{"compound": "RbLiCl2", "space_group": "P4/nmm", "system": "+1.6% uniaxial strain along [001]", "method": "DFT-PBEsol", "atomic volume [Å3/atom]": 25.6}
{"compound": "In6PSb5", "space_group": "#156", "method": "PET-MAD-S 1.6 (machine-learned potential)", "bulk modulus [GPa]": 46}
{"compound": "TeO2 (tellurium(IV) oxide)", "space_group": "#5", "measured": "TeO2 (P41212): highest zone-centre phonon = 786 cm⁻¹ (at 85 K, by Raman scattering, on a single crystal)", "method": "DFT-r2SCAN", "remark": "without LO-TO splitting", "top zone-centre optical mode [cm-1]": 782}
{"compound": "GaNi4Nb", "space_group": "#12", "system": "+2% biaxial strain in the (010) plane", "method": "DFT-HSE06", "remark": "doubtful: it relaxed to a cell whose proportions differ from the given one's by over 8%", "atomic volume [Å3/atom]": 12.3}
{"compound": "TiRuNiAl", "space_group": "F-43m", "method": "DFT-HSE06", "remark": "without LO-TO splitting", "top zone-centre optical mode [cm-1]": 327}
{"compound": "RbNa2P", "space_group": "R-3m", "method": "DFT-HSE06", "remark": "doubtful: two programs disagree under PBEsol", "lattice parameter c [Å]": 17.10}
{"compound": "BaGeO3 (barium metagermanate)", "space_group": "#148", "system": "+1% biaxial strain in the (11-20) plane", "method": "DFT-HSE06", "calculated minimum direct band gap [eV]": 5.288}
{"compound": "Nb2W", "space_group": "I4/mmm", "method": "DFT-HSE06", "calculated band gap [eV]": 0.00}